| Compound | Symmetry | System | experiment | Method | Result |
|---|---|---|---|---|---|
| AgGaSe2O8 | C2/m | - | - | HSE06 | d_min(Ga–first shell) 1.935 Å; longest center-to-vertex distance in the Ga coordination polyhedron 1.994 Å |
| Hf6PtSn | R-3, rhombohedral | - | - | PBEsol | electronic density of states near the Fermi level (within about 0.4 eV) 0.939 states/eV per atom |
| Sr2Co3O5 | Cmmm, orthorhombic | - | - | PET-OMat-S (machine-learned potential) | bulk elastic modulus 93 GPa |
| NaInO2 | R-3m, rhombohedral | -2.4% uniaxial deformation along [1-100], cell otherwise fixed | unstrained NaInO2 (rhombohedral delafossite, R-3m): band gap 3.9 eV (powder, diffuse reflectance spectroscopy) | r2SCAN0 | theoretical lowest direct bandgap 4.893 eV |